First-principles data

| Compound | Space group | Case | Method | Result | measured |
|---|---|---|---|---|---|
| In<sub>6</sub>Sn<sub>5</sub>Sr | No. 71 | - | r2SCAN meta-GGA | resistivity times mean free path along worst axis 18.5 ×10⁻¹⁶ Ω m² | - |
| O<sub>32</sub>Pd<sub>16</sub>Sr<sub>3</sub> | No. 2 | - | r2SCAN meta-GGA | formation energy -0.82 eV/atom | - |
| ZrBr | R-3m | - | r2SCAN+rVV10 | plasma frequency 0.52 eV; rms Fermi velocity 1.34 ×10⁵ m/s; resistivity times mean free path 310 ×10⁻¹⁶ Ω m²; lowest plasma frequency 0.08 eV; highest plasma frequency 0.63 eV; resistivity times mean free path along best axis 212 ×10⁻¹⁶ Ω m² | - |
| Hf4Zr3Ti | Pmm2 | - | r2SCAN meta-GGA | nearest neighbours (Zr–Ti) 2.82 Å; nearest neighbours (Zr–Zr) 2.87 Å; nearest neighbours (Hf–Ti) 2.88 Å; nearest neighbours (Hf–Zr) 2.98 Å | - |
| CsPbBr2Cl | Cmcm | - | r2SCAN+rVV10 | electron mass (along a) 0.33 m_e; electron mass (along c) 1.6 m_e; electron mass (along b) 2.0 m_e | - |
| Au<sub>2</sub>CuGeTe<sub>4</sub> | No. 82 | - | r2SCAN+rVV10 | wavelength (dip in reflectance) 600 nm; reflectance (dip in reflectance) 24 % | - |
| Cd<sub>4</sub>MnSeTe<sub>4</sub> | No. 82 | - | r2SCAN+rVV10 | nearest neighbours (Cd–Se) 2.66 Å; nearest neighbours (Mn–Te) 2.71 Å | - |
| Hf<sub>4</sub>MnZn<sub>3</sub> | No. 123 | - | r2SCAN meta-GGA | mean Bader charge (Hf) 1.13 e; mean Bader charge (Mn) -1.29 e; mean Bader charge (Zn) -1.08 e | - |
| Hf4CoNi3 | Pmm2 | - | r2SCAN meta-GGA | resistivity times mean free path along worst axis 18.4 ×10⁻¹⁶ Ω m² | - |
| TiVB3 | Cmcm | - | r2SCAN meta-GGA | mean Bader charge (Ti) 1.54 e; mean Bader charge (V) 1.09 e; mean Bader charge (B) -0.88 e | - |
| AgEuP | No. 194 | 151Eu Mössbauer spectroscopy | r2SCAN meta-GGA | isomer shift against EuF3 (Eu) -10.9 mm/s; quadrupole coupling (Eu) -0.50 mm/s; field gradient Vzz (Eu) -0.40 ×10²¹ V/m²; field gradient's asymmetry (Eu) 0.00 | - |
| NaZn<sub>2</sub>(SO<sub>3</sub>)<sub>2</sub>(OH)·H<sub>2</sub>O | No. 2 | - | r2SCAN+rVV10 | elastic constant (C44) 19.2 GPa; elastic constant (C55) 23.6 GPa; elastic constant (C66) 28.7 GPa; elastic constant (C14) -12.1 GPa; elastic constant (C15) 2.6 GPa; elastic constant (C16) 7.6 GPa | - |
| C<sub>14</sub>H<sub>22</sub>N<sub>2</sub>NiO<sub>4</sub>S<sub>4</sub> | No. 2 | - | r2SCAN+rVV10 | volume 9.8 Å³/atom | volume 10.13 Å³/atom (100 K, diffraction) |
| TlAgI3 | P21/m | - | r2SCAN+rVV10 | field gradient Vzz (Tl) -8.99 ×10²¹ V/m²; field gradient's asymmetry (Tl) 0.20; field gradient Vzz (Ag) 2.47 ×10²¹ V/m²; field gradient's asymmetry (Ag) 0.74 | - |
| CaCl<sub>9</sub>Pb<sub>2</sub>Rb<sub>3</sub> | No. 164 | - | r2SCAN+rVV10 | formation energy -2.02 eV/atom | - |
| BiP<sub>2</sub>Pd<sub>7</sub> | No. 139 | - | r2SCAN meta-GGA | volume 16.1 Å³/atom | - |